RuPd3Ge4 (ruthenium palladium germanide) (Pm, No. 6) by revTPSS → near-Fermi-level density of states (DOS, window half-width ≈ 0.2 eV) 0.361 states/eV per atom
AsN9 (R-3, No. 148) by DSH → theoretical bandgap 6.16 eV
In3Ga3P5As (P3m1), -2% uniaxial strain along [1-100] by r2SCAN → strain energy 3.234 meV per atom, uniaxial stress σ (positive in tension) -2.176 GPa
Ca8Pd intermetallic (Fm-3m, No. 225) by HISS → theoretical bandgap 0.00 eV
Fe9Al2Pt intermetallic (P-3m1, No. 164) by PBEsol → enthalpy of formation -0.12 eV per atom
BeZn4Se4Te (R3m) by MACE-MPA-0+D3(BJ) (machine-learned potential) → enthalpy of formation -0.62 eV per atom
C17H15NO4 (P1), at 6 GPa by BEEF-vdW → average volume per atom 8.0 Å³/atom [experiment: C17H15NO4 (P1) at ambient pressure: volume = 10.02 Å³/atom (293 K, diffraction)]
Hf3RhCo2Al3 intermetallic (P-62m, No. 189) by MACE-MPA-0 (machine-learned potential) → average volume per atom 16.0 Å³/atom
Cd3HgSe2Te2 (Amm2, No. 38) by HSE06 → enthalpy of formation -0.56 eV per atom
molybdenum diphosphide (Cmc2_1, No. 36), pressure: 9 GPa by PBEsol → average volume per atom 13.7 Å³/atom
Li2PbGeS3Se (Cm, No. 8) by WC → average electron effective mass 0.37 m_0
Y2S2Te (P-3m1, No. 164) by r2SCAN → wavenumber of the lowest-lying optical phonon at the Brillouin zone centre (negative if imaginary) 84.97 cm^-1